Hf$_2$Se$_3$Te (space group P2$_1$/m, no. 11)
functional: DFT (LDA)
remark: doubtful: it includes the strain energy of another functional's geometry
formation energy: -1.20 eV/atom

Al$_4$CuAg (space group P4/mmm, no. 123)
functional: SevenNet-l3i5 (machine-learned potential)
formation energy: 0.04 eV/atom

CdPbSeTe (space group R3m, no. 160)
functional: DFT-PBEsol
formation energy: -0.39 eV/atom

AlSc$_4$N$_5$ (space group R$\bar{3}$m, no. 166)
functional: DFT-PBE
remark: doubtful: it includes the strain energy of another functional's geometry
formation energy: -1.76 eV/atom

ZnCoPb$_2$S$_4$ (space group P4/mmm, no. 123)
functional: DFT-PBEsol
formation energy: -0.23 eV/atom

Mn2NBr (space group R-3m)
functional: DFT-PBEsol
remark: not the ground state; doubtful: it includes the strain energy of another functional's geometry
formation energy: -0.06 eV/atom

NiPt (space group R$\bar{3}$m, no. 166)
functional: rVV10
remark: doubtful: it includes the strain energy of another functional's geometry
formation energy: 0.01 eV/atom
observed: NiPt (P4/mmm): formation enthalpy = -19 kJ/mol, or -0.096 eV/atom (298 K, calorimetry)

HfSiO$_4$ (space group F$\bar{4}$3m, no. 216)
functional: DFT-PBEsol
remark: doubtful
formation energy: -3.12 eV/atom
observed: HfSiO4 (hafnon (zircon structure), I41/amd): formation enthalpy = -2050.6 kJ/mol (298 K, drop solution calorimetry)

WHfC$_2$ (space group Pmm2, no. 25)
functional: PET-MAD-S 1.6 (machine-learned potential)
formation energy: -0.29 eV/atom

Ni2NCl (space group P-4m2)
functional: DFT-r2SCAN
remark: doubtful: it includes the strain energy of another functional's geometry
formation energy: 0.00 eV/atom

Sc2AlGaAs4 (space group P4/mmm)
functional: PET-MAD-S 1.6 (machine-learned potential)
formation energy: -0.79 eV/atom

half-Heusler NiHfSi
functional: DFT-PBEsol
formation energy: -0.85 eV/atom

AgInS2 (space group Pna21)
functional: DFT-PBEsol
formation energy: -0.44 eV/atom

Ta$_2$V$_2$BaO$_9$ (space group Cmc2$_1$, no. 36)
functional: PBE+U
formation energy: -3.01 eV/atom

V$_2$TiNbO$_8$ (space group Pm, no. 6)
functional: DFT-PBE
formation energy: -2.62 eV/atom

V$_2$S$_3$Se (space group P$\bar{6}$m2, no. 187), P-6m2 order with 20% unlike pairs
functional: DFT (LDA)
remark: doubtful: it includes the strain energy of another functional's geometry
formation energy: -0.98 eV/atom

CeLaTa2S2 (space group P4mm)
functional: SevenNet-l3i5 (machine-learned potential)
formation energy: -0.75 eV/atom

Ni$_4$Ge$_3$Si$_3$ (space group P$\bar{6}$m2, no. 187)
functional: DFT-PBE
formation energy: -0.28 eV/atom

Cu3Au-type Ir$_3$Ta
functional: DFT (LDA)
formation energy: -0.68 eV/atom

Sb$_2$BiClI$_2$ (space group Pmc2$_1$, no. 26)
functional: r²SCAN+D3(BJ)-ATM
remark: doubtful: it includes the strain energy of another functional's geometry
formation energy: -0.36 eV/atom

BiScPb$_2$O$_6$ (space group P4/mmm, no. 123)
functional: DFT-PBE
formation energy: -1.54 eV/atom

TaNbC2 (space group P3m1)
functional: DFT-PBE
formation energy: -0.64 eV/atom

PtMgO$_2$ (space group R$\bar{3}$m, no. 166)
functional: DFT-PBEsol
remark: doubtful: it includes the strain energy of another functional's geometry
formation energy: -1.49 eV/atom

GaInCu$_2$S$_4$ (space group I$\bar{4}$, no. 82)
functional: SevenNet-l3i5 (machine-learned potential)
formation energy: -0.54 eV/atom